Computed values

PtPdSi2 (Pmc2_1, No. 26) | PET-OMAD-S (machine-learned potential) | wavenumber of the lowest-lying optical phonon at the Brillouin zone centre (negative if imaginary): 50.58 cm⁻¹
GaAlO3 (0001) surface (R-3, No. 148), slab thickness = 17.7 Å | PBE | computed minimum direct band gap: 3.827 eV [measured: GaAlO3 (alloy, R-3c): band gap 6.45 eV (film, XPS energy-loss onset)]
Sn (Fm-3m), neutral H interstitial, 27-atom cell, from the pure elements | SevenNet-l3i5 (machine-learned potential) | formation energy: 0.68 eV
W3MoS4Te4 (Pm), neutral H interstitial, 24-atom cell, from the pure elements | PBE+D3(BJ) | formation energy: 0.73 eV
zincblende AlP (F-43m, No. 216), P-site Ge (Ge_P), 1 of 16 replaced | PBE | length of lattice vector a: 5.525 Å | mean distance between the dopant and its 4 nearest neighbours: 2.455 Å | relative change in volume per atom: 1.055 %
ε-FeSi (P213), (001) surface, 6.6 Å film | PBE (remark: doubtful: it includes the strain energy of another functional's geometry) | surface energy per unit area: 2.39 J m⁻²
In3PAsSb (Imm2) | LAK (remark: doubtful: it includes the strain energy of another functional's geometry) | formation enthalpy: -0.37 eV atom⁻¹
Cd3BeS2Se2 (Cmm2) | HSE06@PBE | computed widest DOS gap near the Fermi level EF: 2.152 eV | computed energy of the lowest unoccupied state relative to the highest occupied state: 2.152 eV
tetragonal HfO2, Hf-site Ti (Ti_Hf), 1 of 8 replaced | PBE | length of lattice vector a: 3.611 Å | cell length c: 5.108 Å | mean distance between the dopant and its 4 nearest neighbours: 1.889 Å | relative change in volume per atom: -2.084 %
chalcopyrite ZnGeP2 | r²SCAN | formation enthalpy: -0.29 eV atom⁻¹ [measured: formation enthalpy -96.7 kJ/mol]
Ga2NAs (Cm, No. 8) | PBE | length of lattice vector a: 6.311 Å | cell length b: 3.630 Å | cell length c: 6.445 Å | mass per unit volume: 5.438 g cm⁻³ | mean nearest-neighbour distance: 2.117 Å | average distance d_avg from N to the 4 nearest atoms: 2.117 Å
Ga3Al2As5 (P1) | PBEsol | length of lattice vector a: 4.023 Å | cell length b: 4.024 Å | cell length c: 16.57 Å